When HfTi2VO8 in Pm is calculated with WC (remark: doubtful), the computed maximum gap around the Fermi energy is 0.975 eV.

When MnCoNi2 in Pmmm is calculated with PBE, the volume per atom is 11 Å³/atom.

We ran HSE06@PBE on LiAl5O8 in Pmna and found that its computed maximum gap around the Fermi energy is 6.948 eV and its computed energy gap between occupied and unoccupied states is 6.948 eV.

We ran LDA+U on the (100) ordered Hf0.5Ti0.5O2 surface in C2 (9.7 Å film) (remark: doubtful: it includes the strain energy of another functional's geometry) and found that its surface energy σ is 1.3 J m-2.

When the (001) tetragonal barium tungstate surface (6.5 Å film) is calculated with PW91 (remark: doubtful: it includes the strain energy of another functional's geometry), the surface energy σ is 0.3 J m-2.

We ran PBEsol on Pb3CdSn2TeSe5 in Cmmm (remark: doubtful: the cell and its end members may not have kept one structure) and found that its excess enthalpy over a mechanical mixture of Cmmm Pb3CdSn2Te6 and Cmmm Pb3CdSn2Se6 is 11.42 meV/atom.

We ran PBEsol on BaCoNiAs2 in I-4m2 and found that its length of lattice vector a is 3.945 angstrom, its cell parameter along the c axis is 12.32 angstrom, its volumetric mass density is 7.011 g/cm^3, its mean nearest-neighbour distance is 2.528 angstrom and its minimum interatomic distance is 2.322 angstrom.

When a freestanding sheet of β-indium monoselenide (2 layers) is calculated with PBE+D3(BJ), the cleavage energy E_cl is 0.3 J m-2.

We ran PBE on a film, in (010) orientation, of CdAs (about 8 Å thick) and found that its IP is 4.6 eV.

We ran rev-vdW-DF2 on the (11-20) surface of PtCoO2 in R-3m (4.3 Å film) (remark: doubtful: it includes the strain energy of another functional's geometry) and found that its surface energy σ is 2.0 J m-2.

We ran PBE+D3(BJ) on CuClBr in Cm and found that its computed band-gap energy is 0.0 eV.

When ordered TiSi0.75Ge0.25 in Fmmm is calculated with r2SCAN+rVV10, the DOS within ~0.4 eV of E_F is 0.561 states/eV per atom.

We ran PBEsol+D3(BJ) on BiInSe3 in R3m (remark: doubtful: it includes the strain energy of another functional's geometry) and found that its formation energy from the elements is -0.4 eV/atom.

When the (100) TaVP2 surface in Imm2 (6.4 Å film) is calculated with PBEsol, the work function Φ is 4.8 eV.

When TaSbNbVO10 in Pm is calculated with PBE (remark: doubtful), the conduction-band effective mass is 1.43 m_e.

We ran LDA on the (010) WGeSi surface in Fmm2 (20.9 Å film) and found that its DOS within ~0.2 eV of E_F is 0.464 states/eV per atom.

We ran PBE on the (110) HfPtBi surface in I4mm (12.1 Å film) and found that its surface energy σ is 1.0 J m-2.

We ran vdW-DF-cx on InCo in Pm-3m and found that its total magnetic moment per atom is 0.1 μ_B/atom.

We ran PBEsol on the (100) orthorhombic zinc silicon nitride surface in Pna21 (5.2 Å film) and found that its E_vac − E_CBM is 3.3 eV.

When the (0001) tantalum digermanide surface in P6222 (11.4 Å film) is calculated with vdW-DF-cx, the work function Φ is 4.5 eV.

When MgCu3 in R-3m is calculated with EAM (force field), the elastic constant C44 is 23.26 GPa, the Hill-averaged Poisson ratio is 0.383, the polycrystalline P-wave velocity is 4.501 km s⁻¹, the polycrystalline transverse sound velocity is 1.960 km s⁻¹ and the Debye temperature from elastic wave velocities is 268.0 K.

When the (001) face of neighborite (sodium magnesium fluoride) (8.0 Å film) is calculated with r2SCAN, the mean nearest-neighbour distance is 2.002 angstrom, the geometric slab thickness excluding atomic radii is 7.115 angstrom and the minimum interatomic distance is 1.885 angstrom.

When V3CrTe6 in R-3 is calculated with revPBE (remark: doubtful: it includes the strain energy of another functional's geometry), the excess enthalpy over a mechanical mixture of R-3 V2Te3 and R-3 Cr2Te3 is -3.755 meV/atom.

When zirconium at the tantalum position (Zr_Ta) in ordered KTa0.5Nb0.5O3 in Pmm2 (1 in 4) is calculated with PBE, the length of lattice vector a is 4.041 angstrom, the b lattice parameter is 8.076 angstrom, the cell parameter along the c axis is 4.118 angstrom, the ⟨d_NN⟩ (dopant site, 6-fold coordination) is 2.109 angstrom and the relative change in mean atomic volume is 1.646 %.

We ran HSE06@PBE on a freestanding sheet of rhombohedral bismuth telluride in R-3m (1 layer) and found that its computed band-gap energy is 1.4 eV. In experiments on Bi2Te3 (R-3m), the band gap is 0.1 eV (film, 2 layers, Scanning tunnelling spectroscopy).

We ran r2SCAN on a neutral oxygen interstitial defect (O_i) in Co3NiSi8 in I4/mmm (24-atom cell, from the pure elements) (remark: doubtful: it includes the strain energy of another functional's geometry) and found that its E_form is -1.0 eV.

When the (11-20) face of lithium niobite (LiNbO2) (5.7 Å film) is calculated with HSE06, the computed band-gap energy is 0.7 eV.

We ran PBEsol on a neutral Sc vacancy in Sc2TiSiO7 in Cm (33-atom cell) and found that its computed maximum gap around the Fermi energy is 3.195 eV.

We ran LDA on Li3PSeS3 in Cm and found that its average distance between each S atom and its closest neighbour is 2.046 angstrom and its average distance between each Se atom and its closest neighbour is 2.200 angstrom.

We ran GFN1-xTB (tight binding) on wurtzite gallium arsenide in P63mc and found that its VRH shear modulus G is 28.42 GPa, its aggregate Young's modulus Y (VRH) is 72.53 GPa, its elastic constant C11 is 95.41 GPa, its elastic constant C12 is 35.84 GPa, its elastic constant C13 is 26.25 GPa and its elastic constant C33 is 118.4 GPa. In experiments on GaAs (F-43m), the Young's modulus is 116 GPa. In experiments on GaAs (phase not stated), the shear modulus is 46.6 GPa (isotropic average).

When baddeleyite (zirconia) is calculated with LDA, the computed maximum gap around the Fermi energy is 3.520 eV and the computed energy gap between occupied and unoccupied states is 3.520 eV. Experiment gives ZrO2 (P21/c) a band gap of 5.5 eV.

We ran PBE on the (001) Fe2CoNi surface in Cmcm (6.2 Å film) and found that its total magnetic moment per atom is 2.0 μ_B/atom.